Simulation summary

RbNaSc2S4 (P-6m2)
functional: PET-OMAD-S (machine-learned potential)
lowest optical phonon at the zone centre (negative if imaginary): 55.14 cm⁻¹

Sr6SnSiO2 (Fm-3m)
functional: DFT-r2SCAN
remark: doubtful: the cell and its end members may not have kept one structure
energy of mixing from Sr3SnO and Sr3SiO in the Pm-3m structure: 4.458 meV/atom

NaO (C2/m)
functional: r²SCAN+D3(BJ)
mean electronic relative permittivity: 2.317
long-wavelength refractive index (mean over directions): 1.522

InGaSe2I2 (Cm), (010) in-plane biaxial strain of -1.5%
functional: HSE06+D3(BJ)
volume: 30 Å³/atom

Ba2Cu3S5 (Cmmm), +3% biaxial strain in the (001) plane
functional: WC
volume: 24 Å³/atom

KMg4As3 (P4/mmm)
functional: PET-MAD-S 1.6+D3(BJ) (machine-learned potential)
elastic constant C44: 5.10 GPa
Poisson's ratio (Hill average): 0.268

Y4Te3S4 (C2/m), +1.2% shear, axes [100] and [010]
functional: DFT-HSE06
computed smallest direct gap: 2.187 eV

YCo4Ga (F-43m), uniaxial [001] strain of -3%, laterally clamped
functional: DFT-PBEsol
lowest optical phonon at the zone centre (negative if imaginary): 115.0 cm⁻¹

Hf3S2Se3Te (P3m1)
functional: r²SCAN+rVV10
density of states within about 0.2 eV of the Fermi level: 0.167 states/eV per atom

Au2SiSb (R3m)
functional: DFT-PBEsol
density: 11.12 g/cm³
mean distance to the nearest neighbour: 2.660 Å
lattice constant a: 3.809 Å
lattice constant c: 19.39 Å
mean distance from the Si site to its 6 nearest neighbours: 2.598 Å

MgTlO6Br (P312)
functional: DFT-PBEsol
remark: without LO-TO splitting
highest zone-center phonon frequency: 609 cm-1

In2NSb (P3m1)
functional: PET-OMat-S (machine-learned potential)
remark: without LO-TO splitting
highest zone-center phonon frequency: 559 cm-1

Y2AsO2 (I4/mmm)
functional: MACE-MPA-0 (machine-learned potential)
highest zone-centre vibration of the computed cell: 597.7 cm⁻¹

CuBC4N4 (P-43m), (001) in-plane biaxial strain of -0.8%
functional: DFT-PBEsol
energy relative to the unstrained cell: 0.167 meV/atom
mean in-plane stress, positive in tension: -0.214 GPa

TaPt6Al (P4/mmm)
functional: DFT-r2SCAN
formation energy: -0.8 eV/atom

Sc2Zr2CoNiZn2 (I4mm)
functional: DFT-PBEsol
volume: 17 Å³/atom

Ca2Fe4B4ON (Cmmm)
functional: DFT-PBEsol
remark: without LO-TO splitting
highest zone-center phonon frequency: 1250 cm-1

PdO2F (C2221)
functional: DFT-PBEsol
density of states within about 0.2 eV of the Fermi level: 0.482 states/eV per atom
shear modulus (Hill average): 28.45 GPa
Young's modulus (Hill average): 75.92 GPa
Poisson's ratio (Hill average): 0.334
longitudinal speed of sound in a polycrystal: 4.471 km/s
transverse speed of sound in a polycrystal: 2.231 km/s

Ga2AlSb3 (Cm)
functional: DFT-r2SCAN
lattice constant a: 22.57 Å
lattice constant b: 4.352 Å
lattice constant c: 7.526 Å
density: 5.064 g/cm³
mean distance to the nearest neighbour: 2.658 Å
β of the conventional cell: 109.4 °

FeRh3Al2 (P4/mmm)
functional: DFT (LDA)
net magnetic moment: 0.7 μB/atom

Zn2Si (Immm)
functional: DFT-HSE06
volume: 16 Å³/atom

CsLiSnCl6 (P312)
functional: MACE-MPA-0+D3(BJ) (machine-learned potential)
shear modulus (Hill average): 6.42 GPa
Young's modulus (Hill average): 16.77 GPa
elastic constant C11: 29.00 GPa
elastic constant C12: 12.63 GPa
elastic constant C13: 9.91 GPa
elastic constant C33: 15.27 GPa

TaPt2SSe5 (P3m1)
functional: r²SCAN+D3(BJ)
lattice constant a: 3.614 Å
lattice constant c: 17.06 Å
density: 8.588 g/cm³
mean distance to the nearest neighbour: 2.513 Å
shortest distance from S to its first shell of neighbours: 2.411 Å
longest distance from S to its first shell of neighbours: 2.411 Å

delafossite LaCuO2
functional: SevenNet-l3i5 (machine-learned potential)
volume: 18 Å³/atom
experiment: volume = 18.10 Å³/atom (diffraction)